Q: What does GGA-PBEsol give for RuNiCo2 [P4/mmm]?
A: The magnetic moment is 0.87 μB per atom.

Q: What does GGA-PBE give for Ba2ZrSnO6 [#123]?
A: The formation energy is -2.74 eV per atom.

Task: estimate the MACE-MPA-0 (machine-learned potential) result for ZrTaSi2 [#47].
Answer: volume 16.8 Å³ per atom

Q: What does MACE-MPA-0 (machine-learned potential) give for CuBiO2 [#99]?
A: The lowest optical phonon at the zone centre (negative if imaginary) is 110.8 cm⁻¹.

Task: estimate the GGA-PBE result for R8 elemental silicon (-1% uniaxial strain along [0001]).
Answer: lowest optical phonon at the zone centre (negative if imaginary) 129.9 cm⁻¹

Q: What does PET-MAD-S 1.6+D3(BJ) (machine-learned potential) give for ordered CsBr0.5I0.5 [#123]?
A: The volume is 43.2 Å³ per atom.

Q: What does rSCAN give for VMoN2 [#164] (+3% uniaxial strain along [0001], other dimensions held)?
A: The density of states within about 0.2 eV of the Fermi level is 0.503 states/eV per atom and the mean Fermi velocity is 4.812 10⁵ m/s.

Task: estimate the GGA-PBE result for CuGaO2 (copper(I) gallium oxide) [#156].
Answer: volume 12.5 Å³ per atom
As measured, CuGaO2 (R-3m) has a volume of 11.32 Å³/atom (diffraction).